Simulation summary

## MgZnO2 (R3m), -1.6% biaxial strain in the (0001) plane
PBEsol results
remark: without LO-TO splitting
highest Γ-point phonon frequency: 556 cm^-1

## TiSiO₄ (F4̄3m, No. 216)
PBE results
remark: without LO-TO splitting
highest Γ-point phonon frequency: 1053 cm^-1

## wurtzite AlAs
r²SCAN results
remark: without LO-TO splitting
highest Γ-point phonon frequency: 365 cm^-1
measured: AlAs (zinc blende, F-43m): highest zone-centre phonon = 363 cm⁻¹ (Raman)

## NiCo₂Mn (Pmma, No. 51)
PET-OMat-S (machine-learned potential) results
remark: without LO-TO splitting
highest Γ-point phonon frequency: 278 cm^-1

## α-quartz SiO₂ (P3₂21, No. 154), +3% (0001) biaxial strain
PBEsol+D3(BJ)-ATM results
remark: without LO-TO splitting
highest Γ-point phonon frequency: 1135 cm^-1
measured: unstrained SiO2 (P3221): highest zone-centre phonon = 1157 cm⁻¹ (1.5 K, infrared reflectivity fit)

## Al₆WNb (P4/mmm, No. 123), external pressure of 8 GPa
PBEsol results
remark: without LO-TO splitting
highest Γ-point phonon frequency: 402 cm^-1

## ordered W₀.₅Mo₀.₅SSe (P6̄m2, No. 187), biaxially strained by +3% in the (0001) plane, cell otherwise fixed
GFN1-xTB (tight binding) results
remark: doubtful: it relaxed to a cell whose proportions differ from the given one's by over 8%; without LO-TO splitting
highest Γ-point phonon frequency: 381 cm^-1

## PdNi (P3̄m1, No. 164)
PBEsol results
remark: without LO-TO splitting
highest Γ-point phonon frequency: 275 cm^-1

## YPtBi (F-43m), +0.8% uniaxial strain along [001]
PBEsol results
remark: without LO-TO splitting
highest Γ-point phonon frequency: 164 cm^-1

## PbO, sheet, +2% uniaxial strain along a shortest lattice vector
r²SCAN results
remark: without LO-TO splitting
highest Γ-point phonon frequency: 539 cm^-1

## half-Heusler ZrNiSn (F-43m), +1% biaxial strain in the (001) plane
PET-MAD-S 1.6 (machine-learned potential) results
remark: without LO-TO splitting
highest Γ-point phonon frequency: 216 cm^-1

## ordered GaP₀.₂₅As₀.₅Sb₀.₂₅ (Pmm2, No. 25)
LDA results
remark: without LO-TO splitting
highest Γ-point phonon frequency: 360 cm^-1

## NaO (P-62m), -0.8% biaxial strain in the (11-20) plane
PBE results
remark: without LO-TO splitting
highest Γ-point phonon frequency: 834 cm^-1
measured: unstrained NaO (P-62m): highest zone-centre phonon = 794 cm⁻¹ (powder, Raman)

## ordered In₀.₅Al₀.₅Te (R3̄m, No. 166)
PET-MAD-S 1.6 (machine-learned potential) results
remark: without LO-TO splitting
highest Γ-point phonon frequency: 265 cm^-1

## HgS (P6₃mc, No. 186)
r²SCAN results
remark: without LO-TO splitting
highest Γ-point phonon frequency: 283 cm^-1
measured: HgS (cinnabar, P3121): highest zone-centre phonon = 347.6 cm⁻¹ (powder, Raman spectroscopy)

## GeS (R3m), -3% biaxial strain in the (0001) plane, other dimensions held
LDA results
remark: without LO-TO splitting
highest Γ-point phonon frequency: 111 cm^-1

## CoNiAl2 (Fm-3m)
MACE-MPA-0 (machine-learned potential) results
remark: without LO-TO splitting
highest Γ-point phonon frequency: 332 cm^-1

## ordered In₀.₅Ga₀.₅Se (R3m, No. 160), -1% (0001) biaxial strain
PET-MAD-S 1.6+D3(BJ) (machine-learned potential) results
remark: without LO-TO splitting
highest Γ-point phonon frequency: 272 cm^-1

## YAlO₃ (P3m1, No. 156)
vdW-DF-cx results
remark: without LO-TO splitting
highest Γ-point phonon frequency: 698 cm^-1

## SnPbBa₂O₆ (Fm3̄m, No. 225)
LDA results
remark: without LO-TO splitting
highest Γ-point phonon frequency: 729 cm^-1

## WZrSi₄ (F222, No. 22)
PET-OMat-S (machine-learned potential) results
remark: without LO-TO splitting
highest Γ-point phonon frequency: 430 cm^-1

## γ-P₃N₅ (Imm2, No. 44), -2.4% strain applied along the [001] axis
PBEsol results
remark: without LO-TO splitting
highest Γ-point phonon frequency: 1163 cm^-1

## Al₃AsSb₂ (P3m1, No. 156), +3% shear, axes [0001] and [11̄00]
PBEsol results
remark: without LO-TO splitting
highest Γ-point phonon frequency: 353 cm^-1

## In₃RbSe₂ (P6/mmm, No. 191)
r²SCAN results
remark: without LO-TO splitting
highest Γ-point phonon frequency: 141 cm^-1

## wurtzite Si₀.₅Ge₀.₅, biaxially strained by +3% in the (0001) plane, cell otherwise fixed
PBEsol results
remark: without LO-TO splitting
highest Γ-point phonon frequency: 385 cm^-1
measured: Si0.5Ge0.5 (diamond-type random alloy, Fd-3m): highest zone-centre phonon = 490 cm⁻¹ (film, 300 K, Raman scattering)

## wurtzite SiC, -1.5% strain applied along the [0001] axis
WC results
remark: without LO-TO splitting
highest Γ-point phonon frequency: 847 cm^-1
measured: unstrained SiC (3C (zinc blende), F-43m): highest zone-centre phonon = 797.5 cm⁻¹ (292 K, FTIR reflectance)

## cubic SrCl₂
PBEsol results
remark: without LO-TO splitting
highest Γ-point phonon frequency: 180 cm^-1

## ordered Hf₀.₅Zr₀.₅O₂ (P4̄m2, No. 115)
r²SCAN results
remark: without LO-TO splitting
highest Γ-point phonon frequency: 666 cm^-1

## Y₂Ca₂CSb₂ (P6̄m2, No. 187)
PET-MAD-S 1.6 (machine-learned potential) results
remark: without LO-TO splitting
highest Γ-point phonon frequency: 414 cm^-1

## CuAu-ordered AlGaN2 (P-4m2), -2% biaxial strain in the (001) plane
r2SCAN+D3(BJ) results
remark: without LO-TO splitting
highest Γ-point phonon frequency: 743 cm^-1

## K2PbAs2 (Ibam)
PBE results
remark: without LO-TO splitting
highest Γ-point phonon frequency: 183 cm^-1

## Al2AsSb (R3m), +1.6% biaxial strain in the (10-10) plane
PBEsol results
remark: without LO-TO splitting
highest Γ-point phonon frequency: 344 cm^-1